Zr2Rh3Cu (P-3m1, no. 164) / DFT (r2SCAN) / cell volume per atom 16 Å3/atom
NaCd2Zn2P3 (R-3m, no. 166) / DFT (r2SCAN) / cell volume per atom 21 Å3/atom
C24H10F10Hg (P-1) / r²SCAN+rVV10 / cell volume per atom 11 Å3/atom; vs measured: volume = 11.86 Å³/atom (293 K, diffraction)
Ba2MgZrS5 (Cmc2_1, no. 36) / r²SCAN+rVV10 / cell volume per atom 25 Å3/atom
RaLaCrTiO6 (F-43m, no. 216) / r²SCAN+U / cell volume per atom 13 Å3/atom
MnFe2Pd5 (Pbam, no. 55) / DFT (r2SCAN) / cell volume per atom 14 Å3/atom
Na6MgS4 (P6_3mc, no. 186) / DFT (r2SCAN) / cell volume per atom 22 Å3/atom
K3Bi5(PO4)6 (C2/c, no. 15) / DFT (r2SCAN) / cell volume per atom 14 Å3/atom